DFT results

Task: estimate the Stillinger-Weber (force field) result for orthorhombic CdHgSe2 (#31).
Answer: volume 27.9 Å³ per atom

Q: What does DFT (PBE) give for tetragonal SnZr2CGe2 (#119)?
A: The volume is 24.2 Å³ per atom.

Task: estimate the GFN1-xTB (tight binding) result for orthorhombic In4PAs3 (#24).
Answer: volume 27.6 Å³ per atom

Experiment gives unstrained ZrO2 (Pca21) a volume of 11.28 Å³/atom (diffraction).
Task: estimate the DFT (PBE) result for polar orthorhombic zirconia (under uniaxial strain of +1.5% in the [010] direction).
Answer: volume 11.7 Å³ per atom